Simulation summary

## Al2NP (No. 160), +0.5% uniaxial strain along [1-100]
GGA-PBEsol results
volume: 15.0 Å³/atom

## La2Pt3Pd3 (No. 115), +2% biaxial strain in the (100) plane
GGA-PBEsol results
volume: 18.6 Å³/atom

## cubic PbTiO3 (No. 221)
PBE+U results
volume: 12.5 Å³/atom
experiment: PbTiO3 (P4mm): volume 12.67 Å³/atom (158 K, diffraction)

## γ′-Fe4C (No. 221)
SevenNet-l3i5 (machine-learned potential) results
volume: 10.7 Å³/atom

## ordered Cd0.5Zn0.5O (No. 156)
DFT-LDA results
volume: 13.5 Å³/atom

## ordered Hf0.5Zr0.5O2 (No. 115), +0.8% biaxial strain in the (110) plane
GGA-PBE results
volume: 11.6 Å³/atom

## ordered NiSbS1.5Se1.5 (No. 146)
optB88-vdW results
volume: 23.4 Å³/atom

## cubic perovskite PbZrO3
MS2 results
volume: 14.2 Å³/atom
experiment: PbZrO3 (Pbam): volume 14.25 Å³/atom (300 K, diffraction)

## LaLuO3 (No. 156), at 8 GPa
GGA-PBE results
volume: 13.9 Å³/atom

## K3NaCrCl6 (No. 166)
DFT-LDA results
volume: 26.3 Å³/atom

## Ta3NbIr4 (I4/mmm)
GGA-PBEsol results
volume: 15.6 Å³/atom

## Ag2In (No. 8)
GGA-PBE results
volume: 19.7 Å³/atom